When InGa2O4F in R-3m is calculated with HSE06 hybrid DFT, the theoretical VBM–CBM gap is 3.8 eV. We ran r2SCAN meta-GGA on the (3-2-12) surface of Ba3In(BO3)3 in R-3 and found that its surface energy γ is 0.9 J m-2. As measured, Ca2BN2H (Pnma) has a volume of 14.04 Å³/atom (diffraction). We ran r²SCAN0 on Ca2BN2H in I4/mmm and found that its cell volume per atom is 12 Å^3/atom. We ran r²SCAN+D4 on As₂Te₃ in Pnma and found that its magnetization M is 0.0 Bohr magnetons per atom. When Sr₅N₃ in Cmcm is calculated with r²SCAN+rVV10, the B0 is 48 GPa. When LaCuTe₂ in Pnma is calculated with r²SCAN+rVV10, the cell volume per atom is 31 Å^3/atom. We ran r²SCANh on Mg₂TiO₃ in P6̄m2 and found that its theoretical VBM–CBM gap is 1.9 eV. When Bi2SiO5 in Cmc21 is calculated with r2SCAN meta-GGA, the hydrogenic donor binding energy is 12.3 meV, the effective Bohr radius of a hydrogenic donor is 18.0 angstrom and the static dielectric constant for point-charge screening is 32.9. We ran r2SCAN meta-GGA on TiTa₂N₄ in C2/m and found that its volumetric mass density is 9.80 g/cm³, its decomposition energy ΔEd (compound minus competing phases) is 92 meV atom⁻¹, its crystal binding energy relative to isolated atoms is 7.04 eV/atom and its density of states at the Fermi level is 0.33 per eV per atom. When the (0001) face of Ba₄Ca₈H₂₁F₃ in P321 is calculated with r2SCAN meta-GGA (remark: may be polar), the surface energy γ is 0.6 J m-2. When CsNbWO₅F₂ in P1 is calculated with r²SCAN+rVV10, the modulus of rigidity (G) is 25 GPa and the Young's modulus of elasticity is 63 GPa. When CsTa₂₆Nb₄S₄ in Fmmm is calculated with r2SCAN meta-GGA, the elongation of the equilibrium crystal shape is 1.04, the flatness of the Wulff construction is 6.76, the proportion of the equilibrium particle surface occupied by the dominant facet type is 79 %, the Wulff-shape surface energy Σγ_hkl A_hkl/ΣA_hkl is 0.62 J m-2, the E_form (5 nm NP) is -0.075 eV/atom and the sphericity of the equilibrium crystal shape is 0.53. When Lu7InNb8O31 in P1 is calculated with r2SCAN meta-GGA, the magnetization M is 0.0 Bohr magnetons per atom. In experiments on SiC (6H, P63mc), the band gap is 2.86 eV (298 K, indirect). We ran HSE06 hybrid DFT on SiC in Pnma and found that its theoretical VBM–CBM gap is 3.2 eV. We ran r2SCAN meta-GGA on RhIrB₂ in P6̄m2 and found that its cell volume per atom is 10 Å^3/atom. When Fe15Cu5Al9 in Cmmm is calculated with r2SCAN meta-GGA, the formation energy from the elements is -0.1 eV/atom. When Sc₂Hf₃B₂C₄ in R3̄m is calculated with r2SCAN meta-GGA, the formation energy from the elements is -0.9 eV/atom. When Cu(N₂)(AsF₆) in P2₁2₁2₁ is calculated with HSE06 hybrid DFT, the theoretical min. direct gap is 4.49 eV and the theoretical SOC-corrected band gap is 4.45 eV. We ran r2SCAN meta-GGA on Pd5Cd in C2/m and found that its cell volume per atom is 16 Å^3/atom. We ran r2SCAN meta-GGA on the (101̄10) face of Nd₅NSe₄ in R3̄m (remark: on (1 0 −1 10), with the saddle 0.53 eV below the gas) and found that its NH₃ dissociation barrier starting from the gas-phase molecule at the r2SCAN level is 0.00 eV. We ran r²SCAN+rVV10 on Na₂La₇ in P3̄m1 and found that its formation energy from the elements is 0.0 eV/atom. When the (001) face of Sc₃GeSe₂ in Immm is calculated with r2SCAN meta-GGA, the work function φ is 2.9 eV. We ran r²SCAN+D4 on GeTa₂MoO₇(AsO₄)₂ in P2/c and found that its formation energy from the elements is -2.1 eV/atom. When Ba2Pd in P-3m1 is calculated with r2SCAN meta-GGA, the modulus of rigidity (G) is 6 GPa and the Young's modulus of elasticity is 15 GPa. We ran r2SCAN meta-GGA on the (01-15) surface of NdMg2SbO6 in R-3 and found that its surface energy γ is 1.4 J m-2. We ran r2SCAN meta-GGA on Ta₃C₂ in P3̄m1 and found that its volumetric mass density is 14.70 g/cm³, its crystal binding energy relative to isolated atoms is 8.43 eV/atom and its density of states at the Fermi level is 0.475 per eV per atom. We ran r2SCAN meta-GGA on CsMg₆Ti₁₁Cd₃ZnB₃₀ in P3m1 and found that its cell volume per atom is 11 Å^3/atom. We ran DFT (PBEsol) on the (111) surface of Hf2SiN4 in Fd-3m (remark: perhaps lowered by a distortion) and found that its surface energy γ is 1.6 J m-2. We ran r2SCAN meta-GGA on CdInAlSnN₄ in I4̄ and found that its theoretical min. direct gap is 0.78 eV. When Mg₂HfGe₅Se₁₂ in P312 is calculated with r2SCAN meta-GGA, the B0 is 24 GPa. We ran r2SCAN meta-GGA on scheelite-type LaAsO₄ and found that its Wulff-shape surface energy Σγ_hkl A_hkl/ΣA_hkl is 0.89 J m-2, its proportion of the equilibrium particle surface occupied by the dominant facet type is 58 %, its flatness of the Wulff construction is 1.18, its elongation of the equilibrium crystal shape is 1, its sphericity of the equilibrium crystal shape is 0.92 and its E_form (5 nm NP) is -2.504 eV/atom. We ran r²SCAN+rVV10 on In₃₂GaBi₃₁O in Pm and found that its theoretical VBM–CBM gap is 0.0 eV.